Simulation summary

With HSE06 hybrid DFT, we obtain for the (101) face of In4Ir5Fe (space group P4/mmm) (d_slab = 11.9 Å) a calculated bandgap energy of 0.0 eV.
With GGA-PBEsol, we obtain for LuPt5As (space group P4/mmm) a calculated bandgap energy of 0.0 eV.
With HSEsol, we obtain for a (110) film of W2IrRh (about 8 Å thick, with Co for the outermost Rh) a calculated bandgap energy of 0.0 eV.
Calculations on a (0001)-cut slab of Cu3Pd3Cr (~11 Å thick, indexed on the ordered crystal's axes, outermost Cr replaced by V) with HISS yield a calculated bandgap energy of 0.0 eV.
With HSE06 hybrid DFT, we obtain for HfBaP2 (space group C2/m) a calculated bandgap energy of 0.0 eV.
Calculations on Co2Mo2W (space group I4mm) with PBEsol+DMFT yield a calculated bandgap energy of 0.0 eV.
With r2SCAN+SOC, we obtain for Pd5Se2 (space group C2/c) a calculated bandgap energy of 0.0 eV.
Calculations on a 2D sheet of BiTe2 (space group C2/m) (1 ML) with optB86b-vdW yield a calculated bandgap energy of 0.7 eV.
Calculations on GaRu3NiY4 (space group Cm) with HSE06 hybrid DFT yield a calculated bandgap energy of 0.0 eV.
With N12, we obtain for CuPt2 (space group Pnma) a calculated bandgap energy of 0.0 eV.
With HSE06 hybrid DFT, we obtain for TaLi3O4 (space group C2/m) a calculated bandgap energy of 4.1 eV. In the lab, TaLi3O4 (alloy, Fm-3m) shows a band gap of 4.65 eV.
Calculations on the (101) face of Al3CuCo2 (space group P4/mmm) (d_slab = 5.4 Å) with HSE12s yield a calculated bandgap energy of 0.0 eV.
Calculations on the (110) surface of InAu2Sb (space group P4/mmm) (11.2 Å film) with HSE06 hybrid DFT yield a calculated bandgap energy of 0.0 eV.
Calculations on the (11-20) surface of Na3LuCl6 (space group R-3) (14.0 Å film) with HSEsol yield a calculated bandgap energy of 5.9 eV.
Calculations on NiMnSe3 (space group R-3) with HSE06 hybrid DFT (remark: not the ground state; doubtful) yield a calculated bandgap energy of 0.0 eV.
Calculations on Ni2La2GeP (space group Amm2) with PBEsol+DMFT yield a calculated bandgap energy of 0.0 eV.
With HSE06 hybrid DFT, we obtain for BiNi2SbAsP (space group P21) a calculated bandgap energy of 0.0 eV.
With GGA-PBEsol, we obtain for the (010) face of CN (space group Pnnm) (d_slab = 13.2 Å) a calculated bandgap energy of 0.0 eV.
With HSE06 hybrid DFT, we obtain for the (001) face of GaHg2CsTe4 (space group I222) (d_slab = 18.9 Å) a calculated bandgap energy of 2.2 eV.
With HISS, we obtain for AlTi2C (space group R3m) a calculated bandgap energy of 0.0 eV. When AlTi2C (MAX phase) is measured, the band gap is 0 eV (metallic, no gap).
With HSE06 hybrid DFT, we obtain for Pd2TiSc (space group P4/mmm) a calculated bandgap energy of 0.0 eV.
Calculations on the (111) face of Ti3Te (space group Pm-3m) (d_slab = 11.8 Å) with mBEEF yield a calculated bandgap energy of 0.0 eV.
With GGA-PBEsol, we obtain for the (010) surface of CaRh2B2 (space group Fddd) (9.2 Å film) a calculated bandgap energy of 0.0 eV.
Calculations on the (11-20) face of In2Zn2O5 (space group R3m) (d_slab = 3.4 Å) with HSEsol+SOC yield a calculated bandgap energy of 2.5 eV. In experiments on In2Zn2O5 (phase not stated), the band gap is 2.9 eV (3.6e+20 carriers per cm³).